optB88-vdW predicts that a neutral Ca self-interstitial in CaPdRhGe2 in I-4m2 (25-atom cell) has a density of states within about 0.4 eV of the Fermi energy of 0.454 states/eV per atom. HSE06 predicts that Al on the Ga site in Sc4Ru2NiGa in R-3m (1 in 4) has a density of states within about 0.4 eV of the Fermi energy of 0.372 states/eV per atom. HSE06 predicts that a neutral vacancy on the Sc sublattice (next to 1 Au, 3 S and 2 Se) in Sc4AuSeS2 in P2/m (32-atom cell) has a density of states within about 0.4 eV of the Fermi energy of 0.416 states/eV per atom. PBEsol gives In on the Ge site in Fe5Ge3 in P63/mcm (1 in 12) a density of states within about 0.4 eV of the Fermi energy of 0.765 states/eV per atom, a spin polarization around the Fermi energy of -45.50 % and a largest atomic spin magnetic moment of 2.669 μ_B. LDA gives a neutral Co-on-Ir antisite in IrCo3Ni4 in C2/m (32-atom cell) a density of states within about 0.4 eV of the Fermi energy of 1.309 states/eV per atom, a spin polarization around the Fermi energy of -48.88 %, a total spin magnetic moment of the cell of 32.12 μ_B and a largest atomic spin magnetic moment of 1.635 μ_B. MVS predicts that Mg6ZnGa2 in P-62m has a density of states within about 0.4 eV of the Fermi energy of 0.309 states/eV per atom. HSE06 predicts that a neutral vacancy on the Zn sublattice in WPd6Zn in P4/mmm (32-atom cell) has a density of states within about 0.4 eV of the Fermi energy of 0.254 states/eV per atom. r²SCAN+rVV10 gives Ru on the Cu site in orthorhombic copper germanium selenide (1 in 10) a density of states within about 0.4 eV of the Fermi energy of 0.256 states/eV per atom. AM05 gives Rh substituting for Ir (site 2 of 3) in W2Ir5Pt in Amm2 (1 in 20) a density of states within about 0.4 eV of the Fermi energy of 0.680 states/eV per atom. r²SCAN+rVV10 gives Ni in Fm-3m a density of states within about 0.4 eV of the Fermi energy of 1.205 states/eV per atom, a spin polarization around the Fermi energy of -74.05 % and a largest atomic spin magnetic moment of 0.748 μ_B. Measurements on it find an ordered moment of 0.62 μB (for Ni, neutron scattering). HSE12 gives a neutral Ni vacancy in ScNi2Zn in P4/mmm (32-atom cell) a density of states within about 0.4 eV of the Fermi energy of 0.240 states/eV per atom. HSEsol gives a neutral vanadium antisite on the Mo site in TaVMoC2 in R3m (35-atom cell) a density of states within about 0.4 eV of the Fermi energy of 0.473 states/eV per atom. r2SCAN predicts that a neutral vacancy on the Ni sublattice in PdNi2S4 in I41/amd (28-atom cell) has a density of states within about 0.4 eV of the Fermi energy of 0.535 states/eV per atom. PBEsol predicts that GdCo2Ge2 in I4/mmm has a density of states within about 0.4 eV of the Fermi energy of 0.720 states/eV per atom and a largest atomic spin magnetic moment of 7.032 μ_B. HSE12 predicts that YPd6Ga4 in P-6m2 has a density of states within about 0.4 eV of the Fermi energy of 0.318 states/eV per atom. PBEsol predicts that Rh substituting for Co in ScHfRuCo in F-43m (1 in 8) has a density of states within about 0.4 eV of the Fermi energy of 0.456 states/eV per atom, a spin polarization around the Fermi energy of 8.38 %, a total spin magnetic moment of the cell of 1.046 μ_B and a largest atomic spin magnetic moment of 0.234 μ_B.